Simulation summary

Task: estimate the SevenNet-l3i5 (machine-learned potential) result for NaLaIrO4 (I4mm).
Answer: formation energy from the elements -1.83 eV atom⁻¹

Q: What does PBEsol give for ZnN₂O₆ (Pa-3, no. 205) (+3% [111] uniaxial strain, lateral dimensions fixed)?
A: The hole effective mass (harmonic mean over directions) is 3.509 m0, the E(ε) − E(0) is 1.653 meV atom⁻¹ and the uniaxial stress σ (positive in tension) is 2.216 GPa.

Task: estimate the MACE-MPA-0 (machine-learned potential) result for SrRuO3 (Pnma) (+3% shear strain between [010] and [001]).
Answer: E(ε) − E(0) 1.991 meV atom⁻¹ and shearing stress (τ) 1.698 GPa

Q: What does HSE06@PBE give for HgZnF4 (I41/amd)?
A: The computed band gap is 3.59 eV.

Task: estimate the LDA result for MoVS₄ (P-6m2, no. 187) (at 0.5 gigapascals).
Answer: net magnetic moment μ 0.00 μ_B/atom

Q: What does PBE give for SrLi₂Si₂ (I4/mmm, no. 139)?
A: The cell volume per atom is 21.2 Å³ per atom.

Q: What does revPBE give for AgCo (R-3m, no. 166)?
A: The net magnetic moment μ is 0.86 μ_B/atom.

Task: estimate the PBEsol result for rutile NbO₂ (P4₂/mnm, no. 136).
Answer: DOS near EF (about ±0.2 eV) 0.520 states/eV per atom

Q: What does PBE give for ordered Ge₀.₇₅Si₀.₂₅O₂ (C2/m, no. 12) (remark: without LO-TO splitting)?
A: The maximum zone-center phonon frequency (no LO-TO splitting) is 816 cm⁻¹.

Task: estimate the PBE result for Hf2ZrSiO8 (Pmm2).
Answer: cell volume per atom 10.9 Å³ per atom

Task: estimate the WC result for Au₃Ge (Fm-3m, no. 225) (at the lattice parameters of Au₃Cd).
Answer: computed band gap 0.00 eV

Q: What does PBE give for SrHfCO (R3m) (-1.6% biaxial strain in the (0001) plane)?
A: The cell volume per atom is 14.8 Å³ per atom.

Task: estimate the HSE06 result for Cd₂BeSeTe₂ (P3m1, no. 156).
Answer: computed Eg (direct) 1.391 eV

Task: estimate the PBEsol result for 4H-SiC (P63mc) (-3% uniaxial strain along [0001]).
Answer: cell volume per atom 10.1 Å³ per atom
Experiment gives unstrained SiC (R3m) a volume of 10.35 Å³/atom (diffraction).

Task: estimate the SevenNet-l3i5 (machine-learned potential) result for SrSc₂TiO₆ (R32, no. 155).
Answer: lowest zone-center optical phonon frequency (negative if imaginary) -280.2 cm⁻¹

Task: estimate the r2SCAN result for ordered Ba₀.₅Sr₀.₅ZrO₃ (P4/mmm, no. 123) (remark: doubtful).
Answer: hole effective mass (harmonic mean over directions) 1.238 m0

Q: What does PBEsol give for Li₂NbBiO₆ (R-3, no. 148) (-0.75% [0001] uniaxial strain)?
A: The electron effective mass is 0.71 m0.

Task: estimate the r2SCAN result for ordered Zr₀.₅Ti₀.₅Si₀.₅Ge₀.₅ (Pmm2, no. 25) (remark: doubtful).
Answer: Fermi-surface average of vF 3.697 10⁵ m/s

Q: What does PBEsol give for hexagonal Mg₂Ni (P6₂22, no. 180)?
A: The DOS near EF (about ±0.4 eV) is 0.501 states/eV per atom.

Task: estimate the LDA result for wurtzite InAs (P63mc).
Answer: elastic tensor component C44 22.56 GPa, ν_VRH 0.302, Vickers hardness (empirical model) 4.132 GPa, isotropic aggregate VP 4.092 km s⁻¹, polycrystalline shear wave velocity 2.179 km s⁻¹ and Debye temperature from elastic constants 240.6 K
Measurements on InAs (F-43m) find a Poisson's ratio of 0.28 (polycrystal), a Knoop hardness of 3.8 GPa, a longitudinal speed of sound of 4.28 km/s and a transverse speed of sound of 2.35 km/s. Measurements on InAs (zincblende, F-43m) find a Debye temperature of 251 K (calorimetric, low-temperature limit).

Q: What does PBE give for CaHfO₂S (P4/mmm, no. 123) (at 6 gigapascals)?
A: The lowest zone-center optical phonon frequency (negative if imaginary) is -219.9 cm⁻¹.

Task: estimate the LDA result for ordered WSe₀.₅Te₁.₅ (P-3m1, no. 164) (remark: doubtful: it includes the strain energy of another functional's geometry).
Answer: formation energy from the elements -0.19 eV atom⁻¹

Task: estimate the PBE result for MgZrTa₂O₈ (Cm, no. 8) (+1% isotropic strain within the (001) plane).
Answer: unit cell dimension a 16.08 Å, b-axis lattice constant 3.776 Å, c-axis lattice parameter 5.223 Å, ρ_calc 6.348 g/cc, average nearest-neighbour interatomic distance 1.958 Å and shortest Mg–X distance (X in the first shell) 2.060 Å

Q: What does LDA give for MgCu₃S₄ (P4mm, no. 99) (remark: doubtful: it includes the strain energy of another functional's geometry)?
A: The formation energy from the elements is -0.29 eV atom⁻¹.